DFT results

compound	space group	case	theory	remark	result	lab value
Rh2GeS5	P-1, no. 2	-	r2SCAN meta-GGA	-	atomic volume 18.3 Å^3/atom	-
BaCdPF	P6_3mc, no. 186	(11-20) facet	r2SCAN meta-GGA	-	surface energy per unit area 0.60 J/m2	-
ScCo2	Fd-3m	no spin	r2SCAN meta-GGA	-	shear modulus μ 71.6 GPa; Young modulus 189 GPa	-
ScMnSi	Pnma, no. 62	-	r2SCAN meta-GGA	-	density 4.28 g/cm3; decomposition energy (negative if stable) -35 meV atom⁻¹; cohesive energy (E_coh) 4.65 eV/atom; DOS at EF 0.61 per eV per atom	ScMnSi (Fe2P type, P-62m): density = 4.44 g/cm³ (X-ray density, X-ray diffraction)
Y3CoFe3O10	C2/m, no. 12	-	r2SCAN meta-GGA	-	shear modulus μ 66 GPa; Young modulus 175 GPa	-
2H-BaMnO3	P6_3/mmc, no. 194	-	r2SCAN+U	-	site magnetic moment (max.) 2.54 μB; saturation magnetisation μ_0M_s 0.00 T; ferromagnetic stabilization energy relative to the lowest competing magnetic order -106 meV per magnetic atom	ordered moment = 1.31 μB (for Mn, 1.7 K, neutron powder diffraction)
VPd6Sn	P4/mmm	double counting: fixed, bands: r2scan, kelvin: 600	r2SCAN+DMFT at 600 K with a fixed double counting, paramagnetic	-	theoretical paramagnetic-phase band gap from dynamical mean-field theory 0.0 eV; largest long-lived local moment along one axis in paramagnetic DMFT 1.55 μB; largest DMFT instantaneous on-site magnetic moment (z component) 2.32 μB	-
paramontroseite VO2	Pnma	-	r2SCAN+U	-	atomic volume 10.7 Å^3/atom	volume = 11.21 Å³/atom (diffraction)
FeAlSb	I4/mmm, no. 139	-	r2SCAN+rVV10	-	E_form 0.05 eV/atom	-
MnCr2VTe4	P-1, no. 2	-	r2SCAN meta-GGA	the magnetic order is undecided	net magnetic moment μ 0.00 μ_B/atom	-
CuGa2RhS5	P1	-	r2SCAN meta-GGA	-	theoretical minimum vertical gap between the valence and conduction bands 1.13 eV	-
Cu3VO4	I-42m, no. 121	-	r2SCAN meta-GGA	-	density 5.50 g/cm3; decomposition energy (negative if stable) 51 meV atom⁻¹	-
Ti3Fe3N	Fd-3m, no. 227	-	r2SCAN meta-GGA	-	density 6.26 g/cm3; decomposition energy (negative if stable) 7 meV atom⁻¹; cohesive energy (E_coh) 5.42 eV/atom; DOS at EF 0.47 per eV per atom	-
Mn(O2)(OH)2·4H2O	C2/c	-	HSE06+D3	-	E_form -1.03 eV/atom	-
Bi4O2(SO4)S3	P-1, no. 2	-	r2SCAN+rVV10	-	E_form -1.12 eV/atom	-
D019 Fe3Ge	P63/mmc	(0001) surface	r2SCAN meta-GGA	-	E_vac − EF 4.70 eV	-
Mo3As5	P-4n2, no. 118	-	r2SCAN+rVV10	-	net magnetic moment μ 0.00 μ_B/atom	-
In2HfGeTe6	P-3m1, no. 164	-	r2SCAN+rVV10	-	density 6.24 g/cm3; decomposition energy (negative if stable) 69 meV atom⁻¹; cohesive energy (E_coh) 3.56 eV/atom; DOS at EF 0.15 per eV per atom	-
K2Ba3Nb2Re2O13	Amm2, no. 38	-	r2SCAN meta-GGA	-	density 6.85 g/cm3; decomposition energy (negative if stable) 31 meV atom⁻¹; cohesive energy (E_coh) 5.92 eV/atom	-
BaCa2LaMnFeNb2O12	Cc, no. 9	-	HSE06 hybrid DFT	-	theoretical VBM–CBM gap 1.95 eV	-
Ti2Mo3Al5	C2/m, no. 12	-	r2SCAN meta-GGA	-	density 5.62 g/cm3; decomposition energy (negative if stable) 54 meV atom⁻¹; cohesive energy (E_coh) 4.75 eV/atom; DOS at EF 0.47 per eV per atom	-
Ti5Ge4	Pnma	-	PBEsol+DMFT at 600 K with a fixed double counting, paramagnetic	-	theoretical paramagnetic-phase band gap from dynamical mean-field theory 0.0 eV; mass renormalisation factor within DMFT 1.21; Sommerfeld constant per formula unit calculated within DMFT 14.3 mJ/(mol K²); largest DMFT instantaneous on-site magnetic moment (z component) 1.65 μB; largest long-lived local moment along one axis in paramagnetic DMFT 0.15 μB	-
Ti2NiB2	Cmmm	compare: mixture	PBEsol against the same mixture relaxed again	-	ΔE vs. competing-phase mixture (PBEsol) 22 meV atom⁻¹	-
YNbPd2Se5	P4/mmm	-	r2SCAN+rVV10	-	site magnetic moment (max.) 0.40 μB; saturation magnetisation μ_0M_s 0.00 T; unsigned degree of spin polarisation at EF 0.00 %	-